When tetragonal Zn2ThSiN4 (I-42m, no. 121) is calculated with DFT-HSE06, the theoretical energy band gap is 2.83 eV.
We ran DFT-HSE06 on orthorhombic HgZn2F6 (Pmn21, no. 31) and found that its theoretical energy band gap is 3.34 eV.
We ran r²SCAN+rVV10 on rhombohedral KInI2 (R-3m, no. 166) and found that its theoretical energy band gap is 2.73 eV.
We ran DFT-r2SCAN on monoclinic Al(SO4)(OH) (C2/c, no. 15) and found that its theoretical energy band gap is 6.85 eV.
When monoclinic Cs2Fe(SO4)F2 (P21/m, no. 11) is calculated with r²SCAN+U, the theoretical energy band gap is 3.16 eV.
When tetragonal BaMgSiS4 (I-4, no. 82) is calculated with r²SCAN+rVV10, the theoretical energy band gap is 3.31 eV.
When LiBF4 (Cmcm) is calculated with DFT-HSE06, the theoretical energy band gap is 11.06 eV.
We ran r²SCAN+U on trigonal LiPdCrF6 (P-31c, no. 163) and found that its theoretical energy band gap is 2.05 eV.
When monoclinic SbPO2F4 (C2, no. 5) is calculated with r²SCAN+D4, the theoretical energy band gap is 4.72 eV.
We ran DFT-HSE06 on rhombohedral Hf2HgS (R-3m, no. 166) and found that its theoretical energy band gap is 0.00 eV.
When cubic LiWOs2 (Fm-3m, no. 225) is calculated with DFT-r2SCAN, the theoretical energy band gap is 0.00 eV.
When tetragonal Li5Sr2Ni2N4 (I4/mmm, no. 139) is calculated with DFT-PBE, the theoretical energy band gap is 0.00 eV.
We ran DFT-r2SCAN on defect chalcopyrite HgAl2S4 and found that its theoretical energy band gap is 2.46 eV.
When monoclinic MnNi4Ge (C2/m, no. 12) is calculated with r²SCAN+rVV10, the theoretical energy band gap is 0.00 eV.
When Li2SnCl6 (P-31c) is calculated with DFT-HSE06, the theoretical energy band gap is 4.19 eV.
When TlSbO2 (Imma) is calculated with HSE06+D3, the theoretical energy band gap is 1.44 eV.
We ran DFT-PBEsol on monoclinic LiZnF3 (Cm, no. 8) and found that its theoretical energy band gap is 4.03 eV.
We ran DFT-HSE06 on monoclinic ClOF (Cc, no. 9) and found that its theoretical energy band gap is 3.31 eV.
When trigonal Cu6I5Cl (P3m1, no. 156) is calculated with DFT-HSE06, the theoretical energy band gap is 2.41 eV.
We ran r²SCAN+U on monoclinic Co4Fe5Ge3O16 (Pm, no. 6) and found that its theoretical energy band gap is 0.76 eV.
When orthorhombic RbMoF4 (Cmc21, no. 36) is calculated with DFT-r2SCAN, the theoretical energy band gap is 2.69 eV.
We ran r²SCAN+rVV10 on orthorhombic BaPd2Ga (Pmmn, no. 59) and found that its theoretical energy band gap is 0.00 eV.
We ran r²SCAN+D4 on hexagonal TaTeSe (P63mc, no. 186) and found that its theoretical energy band gap is 0.00 eV.
When Rb2BaC4 (P-3m1) is calculated with DFT-r2SCAN, the theoretical energy band gap is 3.44 eV.
We ran DFT-HSE06 on tetragonal ordered KMgAs0.5P0.5 (P4/nmm, no. 129) and found that its theoretical energy band gap is 2.27 eV.
We ran HSEsol on trigonal BiCu2TeBr3 (P3m1, no. 156) and found that its theoretical energy band gap is 0.86 eV.
We ran DFT-r2SCAN on monoclinic BiCdO2Br (C2/m, no. 12) and found that its theoretical energy band gap is 2.65 eV. In the lab, BiCdO2Br (alloy, I4/mmm) shows a band gap of 2.76 eV (nanostructure, diffuse reflectance).
We ran DFT-HSE06 on monoclinic RbTlPbO2 (P21/c, no. 14) and found that its theoretical energy band gap is 2.16 eV.
When tetragonal Cs2ScBr5 (P4/mmm, no. 123) is calculated with GW (G₀W₀@r²SCAN), the theoretical energy band gap is 5.62 eV.
When monoclinic Ca2SiB2O7 (C2/c, no. 15) is calculated with DFT-r2SCAN, the theoretical energy band gap is 5.72 eV.
We ran DFT-HSE06 on trigonal AlSiCN (P3m1, no. 156) and found that its theoretical energy band gap is 4.10 eV.
When α-silver antimony sulfide (C2/c, no. 15) is calculated with DFT-HSE06, the theoretical energy band gap is 2.03 eV. In the lab, it shows a band gap of 1.7 eV (miargyrite).